SCAN predicts that NaFeO2 (sodium ferrite) (C2/m, monoclinic) (+1% biaxial strain parallel to (100), zero out-of-plane strain) has a theoretical band gap of 1.0 eV.
PET-OMat-S (machine-learned potential) predicts that Cd5Hg3S7Se (R3m, rhombohedral) (+1.5% uniaxial deformation along [0001]) has an energy relative to the unstrained structure of 1.209 meV per atom and a uniaxial stress (tension positive) of 0.969 GPa.
rev-vdW-DF2 predicts that Bi2SbGaTe6 (Cm, monoclinic) (under biaxial strain of +0.75% in the (100) plane) (remark: doubtful) has a mean density of states in a window of roughly ±0.2 eV centred on EF of 0.149 states/eV per atom.
DFT-LDA gives Pb2STe (P3m1, trigonal) a cell volume per atom of 36 Å^3/atom.
DFT-LDA predicts that a two-dimensional crystal of Mo2S3Se has a theoretical minimum direct band gap of 1.766 eV.
GGA-PBEsol gives ZnSnS2 (Pm) a harmonic mean of the directional hole effective masses of 0.477 m_e, a G_VRH of 10.33 GPa and a Hill-averaged Young's modulus of 28.78 GPa.
PET-MAD-S 1.6 (machine-learned potential) gives Hg6S3Se2Te (P3m1, trigonal) a second-order elastic constant C44 of 11.29 GPa.
r²SCAN predicts that SnSi2Ge3 (Imm2) (remark: without LO-TO splitting) has a highest phonon wavenumber at q = 0 (without LO–TO splitting) of 405 cm^-1.
rev-vdW-DF2 gives GeBi2Sb2Te7 (P3m1, trigonal) (remark: doubtful: the gap is so narrow that the bands may be inverted) a harmonic mean of the directional hole effective masses of 0.062 m_e.
rev-vdW-DF2 predicts that trigonal Te (P3221) has a cell volume per atom of 34 Å^3/atom. Experimentally, it has a volume of 33.94 Å³/atom (diffraction).
AM05 gives Ti2N2O (Cmc2_1, orthorhombic) (remark: doubtful) a harmonic mean of the directional hole effective masses of 1.734 m_e.
MACE-MPA-0 (machine-learned potential) predicts that NbSiAs (P4/nmm, tetragonal) has a cell volume per atom of 16 Å^3/atom. Experimentally, it has a volume of 16.04 Å³/atom (diffraction).
GGA-PBE predicts that a sheet of PdTaNbSe6 (+4.8% biaxial strain in its plane) has a mean density of states in a window of roughly ±0.2 eV centred on EF of 0.159 states/eV per atom, an energy relative to the unstrained structure of 44.61 meV per atom and an average in-plane stress (tensile positive) of 3.628 N/m.
EAM (force field) gives CoAg (P-6m2, hexagonal) (remark: without LO-TO splitting) a highest phonon wavenumber at q = 0 (without LO–TO splitting) of 237 cm^-1.
DFT-LDA gives Pt2Ni2Ga3Al3 (Pm, monoclinic) a mean density of states in a window of roughly ±0.2 eV centred on EF of 0.227 states/eV per atom.
GGA-PBEsol predicts that MnFePtNi5 (Imma, orthorhombic) has a cell volume per atom of 11 Å^3/atom.
GGA-PBE gives Cu (copper) (Cmcm, orthorhombic) a mean density of states in a window of roughly ±0.2 eV centred on EF of 0.281 states/eV per atom, an average band velocity magnitude at EF of 10.02 10⁵ m/s and an E − E(P63/mmc) of 134.4 meV per atom.
GGA-PBEsol predicts that Mg2PbZrO6 (Fm-3m) (remark: without LO-TO splitting) has a highest phonon wavenumber at q = 0 (without LO–TO splitting) of 862 cm^-1.
GGA-PBE gives Mn2PI (Cm) (-2% uniaxial strain along [100]) (remark: doubtful) a harmonic mean of the directional hole effective masses of 0.433 m_e.
r²SCAN gives ZrGeO4 (zirconium orthogermanate) (Cmmm, orthorhombic) an electron band mass of 0.39 m_e.
GGA-PBE gives Ca2AgGe (P4/mmm, tetragonal) (remark: doubtful: the average over energy may be far from the value at the Fermi level itself, and can even change the other way) a mean density of states in a window of roughly ±0.4 eV centred on EF of 0.390 states/eV per atom.
GGA-PBEsol gives w-BN (P63mc) (remark: without LO-TO splitting) a highest phonon wavenumber at q = 0 (without LO–TO splitting) of 1118 cm^-1. Experiment gives BN (hexagonal, AA' stacking, P63/mmc) a highest zone-centre phonon of 1366 cm⁻¹ (Raman spectroscopy).
DFT-LDA gives 3C-carborundum a longitudinal sound speed in the polycrystalline material of 12.18 km s⁻¹, an aggregate shear-wave velocity VS of 7.679 km s⁻¹ and a θD from elastic constants of 1160 K. As measured, it has a longitudinal speed of sound of 11.2 km/s (cubic) and a Debye temperature of 1200 K (3C, 300 K). As measured, SiC (phase not stated) has a transverse speed of sound of 7220 m/s, or 7.22 km/s (ceramic, sintered, high density plate, ultrasound).
GGA-PBE gives Zr3Fe4Sb2 (P-62m) (+4.5% uniaxial strain along [11-20], other dimensions held) (remark: doubtful: the average over energy may be far from the value at the Fermi level itself, and can even change the other way) a mean density of states in a window of roughly ±0.2 eV centred on EF of 0.832 states/eV per atom.